Within HSEsol, Mg3Ca (space group #221) (in the Mg3Y lattice) (remark: without LO-TO splitting) is found to have a top zone-centre optical mode of 249 cm⁻¹.
Al6As5Sb (space group C222) (at 2 GPa) was studied in r²SCAN (remark: without LO-TO splitting), where its top zone-centre optical mode equals 395 cm⁻¹.
LaZnPO (space group #166) was studied in GGA-PBEsol (remark: without LO-TO splitting), where its top zone-centre optical mode equals 412 cm⁻¹.
Sc2WC2 (space group #15) was studied in MACE-MPA-0 (machine-learned potential) (remark: without LO-TO splitting), where its top zone-centre optical mode equals 652 cm⁻¹.
LiPd2Au9 (space group #164) was studied in HSE (remark: without LO-TO splitting), where its top zone-centre optical mode equals 276 cm⁻¹.
Within HSE, CaFeO4 (space group #88) (remark: without LO-TO splitting) is found to have a top zone-centre optical mode of 892 cm⁻¹.
Within GGA-PBEsol, fluorite-type PtSn2 (space group Fm-3m) (+1% biaxial strain in the (111) plane) (remark: without LO-TO splitting) is found to have a top zone-centre optical mode of 144 cm⁻¹.
Within r²SCAN, ordered CuAlS0.5Se1.5 (space group #5) (remark: without LO-TO splitting) is found to have a top zone-centre optical mode of 412 cm⁻¹.
rock salt InSe (space group #225) ((001) plane strained biaxially by +2.25%, remaining dimensions unchanged) was studied in HSE (remark: without LO-TO splitting), where its top zone-centre optical mode equals 93 cm⁻¹. In experiments on unstrained InSe (gamma (layered), R3m), the highest zone-centre phonon is 227 cm⁻¹ (Raman).
Within GGA-PBEsol, CoNiTe2O2 (space group P4mm) (-2.4% biaxial strain in the (001) plane) (remark: without LO-TO splitting) is found to have a top zone-centre optical mode of 641 cm⁻¹.
Within HSE, YCo2P2 (space group I4/mmm) (remark: without LO-TO splitting) is found to have a top zone-centre optical mode of 402 cm⁻¹.
BeMg3Te4 (space group #8) (ε = -1.5% along [010], all other strain components zero) was studied in r²SCAN (remark: without LO-TO splitting), where its top zone-centre optical mode equals 431 cm⁻¹.
Within Stillinger-Weber (force field), ordered Cd0.25Hg0.25Zn0.5S (space group #160) (uniaxial strain ∥ [11-20]: -4.5%) (remark: without LO-TO splitting) is found to have a top zone-centre optical mode of 457 cm⁻¹.
Within HISS, C15 TaV2 (ε = -3% along [110], all other strain components zero) (remark: without LO-TO splitting) is found to have a top zone-centre optical mode of 331 cm⁻¹.
Pt7Ag (space group Fm-3m) was studied in GGA-PBEsol (remark: without LO-TO splitting), where its top zone-centre optical mode equals 218 cm⁻¹.
Within HSE, Nb2NiSi2 (space group Immm) (remark: without LO-TO splitting) is found to have a top zone-centre optical mode of 494 cm⁻¹.
Within GGA-PBEsol, TiS2 (space group #12) (remark: without LO-TO splitting) is found to have a top zone-centre optical mode of 412 cm⁻¹.
Within r²SCAN, CsOsF6 (space group #148) (uniaxial strain ∥ [1-100]: +1.5%) (remark: without LO-TO splitting) is found to have a top zone-centre optical mode of 674 cm⁻¹.
Within GGA-PBEsol, MgVGe (space group #129) (remark: without LO-TO splitting) is found to have a top zone-centre optical mode of 298 cm⁻¹.
Within MACE-MPA-0 (machine-learned potential), Pt2Cu3 (space group #166) (remark: without LO-TO splitting) is found to have a top zone-centre optical mode of 235 cm⁻¹.
Within GGA-PBEsol, PbGe2Si2 (space group #44) (remark: without LO-TO splitting) is found to have a top zone-centre optical mode of 428 cm⁻¹.
RbHg2InSe4 (space group #23) (in the CsHg2InSe4 lattice) was studied in GGA-PBEsol (remark: without LO-TO splitting), where its top zone-centre optical mode equals 240 cm⁻¹.
inverse spinel MgGa2O4 (space group Imma) was studied in r²SCAN (remark: without LO-TO splitting), where its top zone-centre optical mode equals 734 cm⁻¹. Experimentally, MgGa2O4 (alloy, Fd-3m) has a highest zone-centre phonon of 752.2 cm⁻¹ (Raman).
Within GGA-PBEsol, ordered Na0.8K0.2I (space group #71) (remark: without LO-TO splitting) is found to have a top zone-centre optical mode of 158 cm⁻¹.